Compound & Space group & System & Theory & Remark & Result & expt. \\
\hline
Pb3O4 & Pbam & +1.5% biaxial strain in the (100) plane & PBEsol & - & strain energy 3.176 meV/atom; mean biaxial stress (tension positive) 1.977 GPa & - \\
SSeZr & #11 & +1.5% biaxial strain parallel to (100), zero out-of-plane strain & HSE06+D3 & - & computed E$_{g}$ (direct) 1.743 eV; strain energy 4.885 meV/atom; mean biaxial stress (tension positive) 2.077 GPa & - \\
Hg4SSeTe2 & I-42m & - & PBEsol0+SOC & - & computed VBM–CBM gap 0.59 eV & - \\
Sc3Co6In2Ga & C2/m & - & PET-OMat-S (machine-learned potential) & - & bulk modulus B$_{0}$ 133 GPa & - \\
IrO$_{5}$W & #38 & - & LDA & - & volume per atom 12.7 Å^3/atom & - \\
Al$_{5}$BiP$_{3}$Sb & #160 & - & r2SCAN & - & volume per atom 24.3 Å^3/atom & - \\
La2S3 & R-3c & - & PET-OMat-S (machine-learned potential) & - & average lattice thermal conductivity at room temperature 3.032 W m⁻¹ K⁻¹; lattice thermal conductivity perpendicular to the c axis at room temperature 2.986 W m⁻¹ K⁻¹; c-axis phonon thermal conductivity κ$_{ph}$ at room temperature 3.125 W m⁻¹ K⁻¹; average κ$_{L}$ at room temperature (isotopically pure) 3.035 W m⁻¹ K⁻¹ & La2S3 (phase not stated): thermal conductivity = 2.3 W/(m K) (293 K); La2S3 (γ, Th3P4-defect structure, I-43d): thermal conductivity = 2.3 W/(m K) \\
Al$_{2}$BrIS$_{2}$ & #8 & - & rev-vdW-DF2 & doubtful & m$_{e}$* 0.54 m_0 & - \\
InAl2PAs2 & I-4m2 & - & PET-MAD-S 1.6 (machine-learned potential) & doubtful & average lattice thermal conductivity at room temperature 22.18 W m⁻¹ K⁻¹; lattice thermal conductivity perpendicular to the c axis at room temperature 25.92 W m⁻¹ K⁻¹; average κ$_{L}$ at room temperature (isotopically pure) 22.21 W m⁻¹ K⁻¹ & - \\
MgLaYAl & F-43m & - & PBEsol & - & density of states N(E) averaged over approximately E$_{F}$ ± 0.2 eV 0.701 states/eV per atom; Fermi velocity averaged over the Fermi surface 2.733 10⁵ m/s & - \\
P$_{2}$Rh$_{3}$ & #115 & - & HSEsol & - & density of states N(E) averaged over approximately E$_{F}$ ± 0.2 eV 0.326 states/eV per atom & - \\
zircon scandium vanadate & - & - & LDA & - & volume per atom 11.2 Å^3/atom & volume = 11.72 Å³/atom (diffraction) \\
ClF$_{2}$K$_{3}$ & #164 & - & r2SCAN & - & volume per atom 22.3 Å^3/atom & - \\
ordered Mg$_{0.4}$Zn$_{0.6}$O & #44 & - & HSE06 & - & Θ$_{D}$ (elastic) 475.0 K & - \\
CMo$_{3}$N$_{3}$Ru & #6 & - & r2SCAN & - & density of states N(E) averaged over approximately E$_{F}$ ± 0.2 eV 0.354 states/eV per atom & - \\
AgIn$_{2}$PSe$_{2}$ & #119 & +1% biaxial strain parallel to (001), zero out-of-plane strain & HSE06 & - & lowest zone-center optical phonon frequency (negative if imaginary) 37.41 1/cm & - \\
In$_{5}$Pd$_{2}$Sr & #71 & - & r2SCAN & - & ΔE$_{f}$ -0.56 eV atom⁻¹ & - \\
F$_{6}$HgMgRb$_{2}$ & #225 & - & PET-MAD-S 1.6 (machine-learned potential) & - & longitudinal sound velocity v$_{l}$ (polycrystalline) 4.269 km s⁻¹; transverse elastic wave velocity in the polycrystal 2.107 km s⁻¹; Θ$_{D}$ (elastic) 281.0 K & - \\
Ga$_{2}$MgTe$_{4}$ & #111 & - & PBEsol & - & ΔE$_{f}$ -0.41 eV atom⁻¹ & - \\
InMgO$_{6}$SiY & #146 & - & MGGAC & - & m$_{e}$* 0.41 m_0 & - \\
MgZn2S3 & P3m1 & - & PET-OMAD-S (machine-learned potential) & without LO-TO splitting & maximum zone-center phonon frequency (no LO-TO splitting) 407 1/cm & - \\
Cd$_{3}$Se$_{5}$Sn$_{3}$Te & #156 & - & PBEsol & - & computed VBM–CBM gap 0.41 eV & - \\
Bi$_{2}$CaMg$_{2}$N$_{6}$Zn & #1 & - & vdW-DF3-opt1 & - & computed VBM–CBM gap 0.22 eV & - \\
Ge$_{4}$Pb$_{3}$Si & #38 & - & AM05 & - & ΔE$_{f}$ 0.30 eV atom⁻¹ & - \\
AlPt$_{2}$W & #123 & - & PET-OMAD-S (machine-learned potential) & - & lowest zone-center optical phonon frequency (negative if imaginary) 81.48 1/cm & - \\
CaNaP & #216 & - & LDA & - & bulk modulus B$_{0}$ 43 GPa & - \\
TaTi3Mo4 & Pmm2 & - & HSEsol & - & density of states N(E) averaged over approximately E$_{F}$ ± 0.2 eV 0.645 states/eV per atom & - \\
ScSi$_{6}$Y$_{2}$ & #191 & - & LAK & - & volume per atom 18.5 Å^3/atom & - \\
PrRuSi & #129 & lattice fixed to that of PrCoSi & MS-B86bl & 4f moments left out & density of states N(E) averaged over approximately E$_{F}$ ± 0.2 eV 0.755 states/eV per atom; maximum spin magnetic moment on a single atom 0.000 μ_B & unstrained PrRuSi (P4/nmm): ordered moment = 2.67 μB (for Pr, neutron diffraction) \\
tetragonal LiO$_{2}$Y & - & - & HSEsol+SOC & - & m$_{e}$* 0.48 m_0 & - \\
alpha-CF4 & C2/c & at 4 GPa & r2SCAN+D4 & - & computed VBM–CBM gap 11.11 eV & - \\
AlCdInSe$_{3}$Te & #1 & ε_[100] = +2.4%, uniaxial & PBEsol & - & strain energy 1.386 meV/atom; axial stress under uniaxial loading (tensile positive) 0.676 GPa & - \\